r2SCAN meta-GGA predicts that GaInLaCa [F$\bar{4}$3m] has a volume of 27.9 Å3/atom.

WC gives BaSrCoVO6 [F-43m] a volume of 11.3 Å3/atom.

DFT (PBEsol) predicts that CsClF [I4/mmm] has a volume of 27.9 Å3/atom.

r2SCAN meta-GGA gives La2Pt2SbP [P3m1] a volume of 23.5 Å3/atom.

EAM (force field) gives Pt$_{3}$PdFe [Cm] a volume of 14.0 Å3/atom.

PET-OMat-S (machine-learned potential) predicts that Al$_{2}$NiB$_{2}$ [P4/mbm] has a volume of 9.7 Å3/atom.

SevenNet-l3i5+D3(BJ) (machine-learned potential) gives dehydroxylated pyrophyllite (Al$_{2}$Si$_{4}$O$_{11}$) [P$\bar{1}$] a volume of 13.1 Å3/atom. In the lab, Al2Si4O11 (P-1) shows a volume of 13.06 Å³/atom (diffraction).

SOGGA predicts that ordered Zr$_{0.5}$Ti$_{0.5}$AuIn$_{2}$ [Cmmm] has a volume of 19.2 Å3/atom.

DFT (PBEsol) predicts that ordered Sc$_{2}$AgZn$_{0.5}$Cd$_{0.5}$ [C2/m] has a volume of 19.5 Å3/atom.

r²SCAN+rVV10 predicts that Ni$_{3}$Nb [P6$_{3}$/mmc] has a volume of 11.9 Å3/atom. Measurements on Ni3Nb (Pmmn) find a volume of 12.44 Å³/atom (diffraction).

HSE06 hybrid DFT predicts that GaAlMgSe$_{2}$Te$_{2}$ [C2] has a volume of 29.0 Å3/atom.

DFT (PBEsol) gives MoW$_{4}$Ta$_{3}$ [P4/mmm] a volume of 16.3 Å3/atom.

r2SCAN meta-GGA gives Au$_{2}$ThK$_{2}$Te$_{4}$ [C2/m] a volume of 34.5 Å3/atom.

SevenNet-l3i5 (machine-learned potential) gives ScNb2Si2 [P4/mbm] a volume of 16.9 Å3/atom.

r2SCAN meta-GGA predicts that AgScSrTe$_{2}$Se [Cmc2$_{1}$] has a volume of 28.0 Å3/atom.

DFT (PBEsol) predicts that La4Pt4MgIn [P4/m] has a volume of 23.9 Å3/atom.

HSE06+D3 predicts that Y2CBr2 [R-3m] has a volume of 23.9 Å3/atom.

DFT (PBEsol) gives scheelite-type calcium molybdate a volume of 12.7 Å3/atom. In the lab, it shows a volume of 12.99 Å³/atom (298 K, diffraction).

r2SCAN meta-GGA gives Ru2Rh2Co5 [Imm2] a volume of 12.4 Å3/atom.

HSE06 hybrid DFT gives Sn$_{6}$B$_{3}$O$_{9}$Br$_{2}$Cl [R3] a volume of 19.3 Å3/atom.

r²SCAN+D4 predicts that AlGa$_{2}$BAs$_{4}$ [R3m] has a volume of 20.3 Å3/atom.

r2SCAN meta-GGA gives Al$_{3}$PdZr$_{2}$ [P6$_{3}$/mmc] a volume of 17.3 Å3/atom.

DFT (PBEsol) gives Ga2SiTe [I-42d] a volume of 25.8 Å3/atom.

HSE06+D3 predicts that MgBrAt [C2/m] has a volume of 33.0 Å3/atom.